Computed values

| Formula | Symmetry | Case | Functional | Remark | Result | lab value |
|---|---|---|---|---|---|---|
| ordered Ta₀.₅Nb₀.₅P | Imm2 | +4.5% uniaxial strain along [010] | MACE-MPA-0+D3(BJ) (machine-learned potential) | - | V/N 15 Å^3/atom | - |
| NaBiTiSnO₆ | R3 | -2% uniaxial strain along [11-20] | SCAN | - | CBM effective mass 0.75 mₑ | - |
| tetragonal LiH₂N | - | -4.5% biaxial strain in the (110) plane, other dimensions held | HSE06@PBE | - | theoretical min. direct gap 5.379 eV | - |
| ordered GaP₀.₂₅As₀.₂₅Sb₀.₅ | I-4 | - | DFT-LDA | - | C13 48.82 GPa; C33 104.6 GPa; C44 52.34 GPa; Hill-averaged Poisson ratio 0.248; Vickers hardness predicted by an empirical model 6.185 GPa; longitudinal sound velocity v_l (polycrystalline) 4.747 km/s | - |
| CaCdCl4 | - | sheet, +3% uniaxial strain in its plane, at right angles to a shortest lattice vector | DFT (PBE) | - | electron affinity (EA) 4.0 eV | - |
| TiW₂ | Cmmm | +1.5% biaxial strain in the (001) plane | EAM (force field) | - | energy difference ΔE with respect to the unstrained lattice 9.569 meV per atom; mean in-plane stress σ_∥ (positive = tensile) 6.072 GPa | - |
| CuAlSiSe₄ | I-4 | -3% biaxial strain in the (001) plane | PET-OMat-S (machine-learned potential) | without LO-TO splitting | highest phonon wavenumber at q = 0 (without LO–TO splitting) 417 cm⁻¹ | - |
| CaWO₃ | Pm-3m | - | r2SCAN meta-GGA | - | V/N 12 Å^3/atom | - |
| ordered GaAs₀.₇₅Sb₀.₂₅ | Pmm2 | - | DFT (PBEsol) | - | Voigt–Reuss–Hill shear modulus 38.24 GPa; isotropic Young's modulus in the Voigt–Reuss–Hill (VRH) scheme 95.34 GPa; Hill-averaged Poisson ratio 0.246; Vickers hardness predicted by an empirical model 5.774 GPa; longitudinal sound velocity v_l (polycrystalline) 4.592 km/s; S-wave velocity of the polycrystalline material 2.663 km/s | - |
| Li₂NiZrO₄ | C2/m | -0.8% uniaxial strain along [010] | DFT (PBE) | - | cell length a 10.07 Å; lattice parameter b 3.115 Å; unit-cell edge length c 5.186 Å; mass per unit volume 4.717 g/cc; average distance from each atom to its closest neighbor 2.060 Å; shortest Ni–neighbor distance in the first coordination shell 2.125 Å | - |
| CrTiCN | R3m | +2% biaxial strain in the (0001) plane, other dimensions held | DFT (PBEsol) | not the ground state | net magnetic moment μ 0.5 Bohr magnetons per atom | - |
| YLuO₃ | Pm-3m | - | DFT (PBEsol) | - | CBM effective mass 0.55 mₑ | - |
| PtPd2NiSi4 | Pm | - | TPSS | doubtful: it includes the strain energy of another functional's geometry | ΔE_f -0.5 eV per atom | - |
| Ag₂PbGeTe₄ | Ama2 | -2.4% biaxial strain in the (001) plane, other dimensions held | optB88-vdW | - | m_h* (harmonic average over directions) 0.255 mₑ | - |
| MoSeTe | Pm | +0.8% biaxial strain in the (001) plane | vdW-DF-C09 | - | theoretical band gap 0.6 eV | - |
| ordered Ga₀.₂₅Al₀.₇₅P₀.₅As₀.₅ | Pm | +2% biaxial strain in the (001) plane | DFT (PBE) | - | longest P–X distance (X = first-shell neighbor) 2.450 Å; ε_zz (z normal to the (001) plane) -1.031 % | - |
| HfSiC₂ | P3m1 | - | AM05 | doubtful: it includes the strain energy of another functional's geometry | ΔE_f -0.1 eV per atom | - |
| rock salt NaBr | Fm-3m | +3% uniaxial strain along [001] | PBEsol+D3(BJ) | - | theoretical min. direct gap 4.152 eV | unstrained NaBr (Fm-3m): band gap 7.1 eV |
| V₄Co₇Ge₆ | Im-3m | - | DFT-LDA | - | net magnetic moment μ 0.3 Bohr magnetons per atom | - |
| NiSi | P6₃/mmc | - | DFT (PBEsol) | doubtful: it includes the strain energy of another functional's geometry | ΔE_f -0.5 eV per atom | NiSi (Pnma): formation enthalpy -0.447 eV/atom (298 K) |
| L21 Co₂MnSi | - | on the lattice of Co2MnGa | r2SCAN meta-GGA | - | bulk modulus K 186 GPa | - |
| ordered In₀.₅Al₁.₅O₃ | R3 | +2.4% biaxial strain in the (0001) plane, other dimensions held | DFT (PBE) | - | CBM effective mass 0.33 mₑ | - |
| HfNbC2 | P4/mmm | - | r2SCAN meta-GGA | - | DOS near E_F (about ±0.2 eV) 0.282 states/eV per atom; mean carrier speed at the Fermi energy 7.451 10⁵ m/s; Voigt–Reuss–Hill shear modulus 212.4 GPa; isotropic Young's modulus in the Voigt–Reuss–Hill (VRH) scheme 507.9 GPa; C11 546.5 GPa; C12 163.9 GPa | - |
| PbGeCO₆ | P2 | at 5 GPa | DFT (PBE) | - | cell length a 4.662 Å; lattice parameter b 5.587 Å; unit-cell edge length c 5.053 Å; mass per unit volume 5.403 g/cc; average distance from each atom to its closest neighbor 1.585 Å; shortest C–neighbor distance in the first coordination shell 1.386 Å | - |